Simulation summary

| compound | symmetry | system | functional | remark | result | lab value |
|---|---|---|---|---|---|---|
| La2GeSiO7 | Cm | - | DFT-PBEsol | - | harmonic average of the effective mass of holes over crystal directions 1.493 mₑ; shear modulus (VRH average) 27.91 GPa; Hill Young's modulus EH 77.06 GPa; Hill-averaged Poisson ratio 0.381; aggregate compressional wave velocity VP 5.434 km s⁻¹ | - |
| rocksalt lanthanum phosphide | - | -3% (001) biaxial strain | PET-OMAD-S (machine-learned potential) | without LO-TO splitting | highest phonon wavenumber at q = 0 (without LO–TO splitting) 197 1/cm | - |
| Hf2ZrS6 | R-3 | - | PBE+D3(BJ) | - | V/N 22 Å^3/atom | - |
| AgCu2Bi | F-43m | - | DFT-PBE | - | near-Fermi-level density of states (DOS, window half-width ≈ 0.2 eV) 0.359 states/eV per atom; mean Fermi speed 7.641 10⁵ m/s | - |
| VNiP | F-43m | - | DFT-PBE | - | heat of formation -0.3 eV atom⁻¹ | - |
| Fe2Pt3PdNi2 | Pmm2 | - | SCAN | - | near-Fermi-level density of states (DOS, window half-width ≈ 0.2 eV) 0.591 states/eV per atom; degree of spin polarisation around EF -42.11 %; maximum atom-resolved spin moment 3.431 μ_B | - |
| argutite (germanium dioxide) | - | -3.6% strain along the [001] axis, no transverse cell relaxation | PET-OMAD-S (machine-learned potential) | without LO-TO splitting | highest phonon wavenumber at q = 0 (without LO–TO splitting) 851 1/cm | unstrained GeO2 (rutile, P42/mnm): highest zone-centre phonon = 870 cm⁻¹ (single crystal, B2g, Raman) |
| Ba2ZrTiO6 | Pmm2 | +3% biaxial strain in the (001) plane | rigid-ion Morse (force field) | doubtful | strain energy Es 24.17 meV atom⁻¹; average in-plane stress (tensile positive) 8.716 GPa | - |
| In3Al3P2As4 | Cm | +1.6% (010) biaxial strain | HSE06@PBE | - | computed Eg^dir 1.341 eV | - |
| titanium dioxide (TiO2) | P3221 | in the unit cell of GeO2 | mBJ | - | computed band gap 4.5 eV | unstrained TiO2 (phase not stated): band gap = 3.2 eV |
| ordered GaP0.25As0.25Sb0.5 | P3m1 | - | DFT-PBE | - | heat of formation -0.2 eV atom⁻¹ | - |
| fluorite-type purple plague | - | uniaxial strain ε = +1.6% along [001] | DFT-PBE | without LO-TO splitting | highest phonon wavenumber at q = 0 (without LO–TO splitting) 255 1/cm | - |
| ordered Ba0.5Ca0.5TiO3 | Fm-3m | +3% (110) biaxial strain | HSEsol | - | computed Eg^dir 3.006 eV | - |
| Co2Ag | I4/mmm | -2.4% (001) biaxial strain | DFT-PBEsol | - | net spin moment 1.0 μ_B/atom | - |
| rocksalt europium sulfide | - | +1.6% strain along the [111] axis, no transverse cell relaxation | DFT-PBEsol | doubtful | near-Fermi-level density of states (DOS, window half-width ≈ 0.2 eV) 0.696 states/eV per atom; degree of spin polarisation around EF 82.75 % | - |
| BaAgAs | P63/mmc | +1.5% strain along the [0001] axis, no transverse cell relaxation | DFT-PBE | - | mean nearest-neighbour distance 2.975 angstrom; minimum distance from As to its nearest neighbors 2.691 angstrom; distance from As to its farthest first-shell neighbor 2.691 angstrom | - |
| FeNi2Ge | P4/mmm | - | DFT (LDA) | not the ground state | net spin moment 0.6 μ_B/atom | - |
| Co3TlN | Pm-3m | - | DFT-PBE | - | V/N 12 Å^3/atom | - |
| Co2RuSi6 | P-3m1 | - | SevenNet-0 (machine-learned potential) | - | heat of formation -0.4 eV atom⁻¹ | - |
| MnPd | Pm-3m | - | DFT (LDA) | not the ground state | near-Fermi-level density of states (DOS, window half-width ≈ 0.2 eV) 0.647 states/eV per atom; mean Fermi speed 5.314 10⁵ m/s; c11 153.4 GPa; c12 182.5 GPa; c44 102.2 GPa; maximum atom-resolved spin moment 3.722 μ_B | MnPd (P4/mmm): ordered moment = 4.4 μB (for Mn, neutron diffraction) |
| SiGe7 | P3m1 | - | DFT-PBEsol | - | density ρ 4.984 g/cm3; mean nearest-neighbour distance 2.427 angstrom; unit-cell edge length a 3.977 angstrom; unit-cell edge length c 13.05 angstrom; average distance from the Si site to its 4 nearest neighbors 2.415 angstrom | - |
| Co4ZnPb | P-6m2 | - | PET-OMat-S (machine-learned potential) | - | heat of formation 0.4 eV atom⁻¹ | - |
| PbZnI4 | P3m1 | - | GLLB-SC | - | me* 0.49 mₑ | - |
| bismuth triiodide (BiI3) | P-31m | - | DFT (LDA) | - | bulk modulus K 12 GPa | BiI3 (trigonal layered R-3): bulk modulus = 14 GPa (synchrotron XRD in diamond anvil cell) |